[r²SCAN] Ag2 Al1 Li1 (space group #225): average DOS within approximately ±0.2 eV of the Fermi level = 0.258 states/eV per atom, mean Fermi speed = 12.74 10⁵ m/s
[GGA-PBE] Hf1 O4 W1 (space group #7), under biaxial strain of +0.5% in the (001) plane: computed band gap E_g = 0.00 eV
[r²SCAN] As2 Ga1 Li3 Mo2 O14 (space group #2) (remark: doubtful): hole conductivity effective mass (directional harmonic mean) = 4.055 m₀
[optB88-vdW] TaNbAs2 (space group Imm2) (remark: without LO-TO splitting): highest phonon wavenumber at q = 0 (without LO–TO splitting) = 263 1/cm
[DFT-LDA] Ge4Se3S (space group P-1): cell volume per atom = 20.7 Å³/atom
[MACE-MPA-0 (machine-learned potential)] As2 Cu4 Se1 (space group #187): cell volume per atom = 19.3 Å³/atom
[DFT-LDA] Nb1 S4 V1, sheet, +2% uniaxial strain along the shortest lattice vector, other dimensions fixed: magnetic moment = 0.00 Bohr magnetons per atom
[PET-OMat-S (machine-learned potential)] TiOF (space group R-3m): cell volume per atom = 10.5 Å³/atom
[PET-OMat-S (machine-learned potential)] Cl2 Cr1 F6 V1 (space group #225): cell volume per atom = 13.2 Å³/atom
[rigid-ion Morse (force field)] zirconium orthosilicate (space group #141): cell volume per atom = 10.9 Å³/atom [expt.: volume 10.90 Å³/atom (diffraction)]
[HSE06@PBE] KLiNb2O6 (space group R3m), +0.8% biaxial strain in the (0001) plane: computed minimum direct band gap = 3.932 eV
[GGA-PBE] Y2NiAlO6 (space group P4/mmm), at 4.5 GPa: unit-cell edge length a = 3.715 angstrom, c-axis lattice parameter = 7.358 angstrom, ρ = 5.878 g/cm^3, mean NN distance = 1.997 angstrom, average of the 12 shortest interatomic distances from the Y site = 2.619 angstrom
[PBE+D3(BJ)] Cd2 O4 Sn1 Zn1 (space group #38), P = 4 GPa (remark: doubtful: the gap is so narrow that the bands may be crossed or inverted): computed band gap E_g = 0.10 eV
[SevenNet-0 (machine-learned potential)] Li4 O6 Ta1 Y1 (space group #5): minimum optical phonon frequency ω_min at the Γ point (imaginary modes negative) = 64.66 1/cm
[HSE06@PBE] Cl2 Hf1 P2 Zr1, sheet (remark: doubtful): ionization potential = 6.97 eV
[PBE+D3(BJ)] Cd1 Hg1 S8 Zn6 (space group #156): computed minimum direct band gap = 0.913 eV